Computed values

| crystal | symmetry | system | functional | remark | result | observed |
|---|---|---|---|---|---|---|
| MgCa2O3 | P-3m1 | - | GGA-PBEsol | - | frequency of the lowest Γ-point optical mode (negative values denote imaginary frequencies) 162.4 cm^-1; average high-frequency dielectric constant 3.770; n_avg (long-wavelength limit, mean over directions) 1.942; linear birefringence (e-ray index minus o-ray index) -0.003 | - |
| Lu2PdAg | P4/mmm | +1% uniaxial strain along [110] | r²SCAN | doubtful | D(E) averaged from about 0.2 eV below to about 0.2 eV above EF 0.535 states/eV per atom; avg. Fermi velocity vF 7.011 10⁵ m/s | - |
| Ba3OSe2 | P-3m1 | - | GGA-PBEsol | - | formation energy -2.1 eV atom⁻¹ | - |
| Pb3Si2C3 | Fmm2 | - | HSE06 | - | atomic volume 19 Å³ per atom | - |
| SnHfTa2S8 | P2/m | - | rVV10 | - | frequency of the lowest Γ-point optical mode (negative values denote imaginary frequencies) 22.57 cm^-1 | - |
| Hf2C | P-3m1 | - | HSE06 | - | atomic volume 17 Å³ per atom | - |
| Pb2Ge3C | Cm | - | GGA-PBEsol | - | atomic volume 24 Å³ per atom | - |
| InFBrI | R3m | - | r²SCAN+D3(BJ) | - | atomic volume 25 Å³ per atom | - |
| ordered GaP0.8Sb0.2 | Cm | - | HSE06 | - | calculated minimum vertical band gap 1.570 eV | - |
| ordered Ge0.2Si0.8 | C2/m | - | GGA-PBEsol | - | frequency of the lowest Γ-point optical mode (negative values denote imaginary frequencies) 90.50 cm^-1; isotropic average of the lattice thermal conductivity tensor at 300 K 46.20 W/m-K; average κL at 300 K (isotopically pure) 50.48 W/m-K | Ge0.2Si0.8 (alloy, Fd-3m): thermal conductivity = 9 W/(m K) (298 K, bulk alloy, approximate) |
| Zn2GeO4 | Imma | using the Zn2SiO4 cell parameters | GGA-PBEsol | - | total (electronic + ionic) dielectric constant 11 | unstrained Zn2GeO4 (R-3): static permittivity = 7.02 (polycrystal, infrared dispersion analysis) |
| Sr2AuBi | Fm-3m | on the lattice of Sr2AuSb | r²SCAN | - | nearest-neighbor distance averaged over all atoms 3.416 Å; mean Bi-site bond distance (CN = 8) 3.416 Å | - |
| CuCoBaP2 | I-4m2 | - | r²SCAN | - | formation energy -0.7 eV atom⁻¹ | - |
| InTl2NaBr4 | P2/m | - | GGA-PBEsol | doubtful | conduction-band effective mass 0.28 m_e | - |
| Al2Ga2Sr2TeS7 | Cm | -1.2% strain applied along the [100] axis | PET-OMAD-S (machine-learned potential) | - | energy difference ΔE with respect to the unstrained lattice 0.540 meV/atom; uniaxial normal stress (compression negative) -0.605 GPa | - |
| CaHfF6 | Fm-3m | - | GGA-PBEsol | - | total (electronic + ionic) dielectric constant 5 | - |
| stannite ZnAg2GeSe4 | - | - | HSE12s | - | calculated minimum vertical band gap 0.981 eV | - |
| Mo6PtAg | Pm-3 | - | HSE03 | - | calculated electronic band gap 0.0 eV | - |
| CuSn2 | Fm-3m | - | HSE06 | doubtful | D(E) averaged from about 0.2 eV below to about 0.2 eV above EF 0.441 states/eV per atom; avg. Fermi velocity vF 11.78 10⁵ m/s | - |
| RuLaBa2O6 | R-3 | - | HISS | not the ground state | atomic volume 15 Å³ per atom | RuLaBa2O6 (P-1): volume = 15.59 Å³/atom (diffraction) |
| CaPd2Zn2 | Fmmm | - | HSEsol | - | calculated electronic band gap 0.0 eV | - |
| CuIrHf2 | Fm-3m | - | HSE06 | - | frequency of the lowest Γ-point optical mode (negative values denote imaginary frequencies) 58.32 cm^-1 | - |
| V4Te7Se | P3m1 | - | r²SCAN+D3(BJ) | doubtful: the cells may differ in a second way, such as a distortion that only some of them made, so their differences needn't come from the stated change | D(E) averaged from about 0.4 eV below to about 0.4 eV above EF 0.569 states/eV per atom; frequency of the highest optical mode at Γ in the computed cell 304.4 cm^-1 | - |
| NbTaHfC2 | Imm2 | - | LDA | - | D(E) averaged from about 0.2 eV below to about 0.2 eV above EF 0.302 states/eV per atom | - |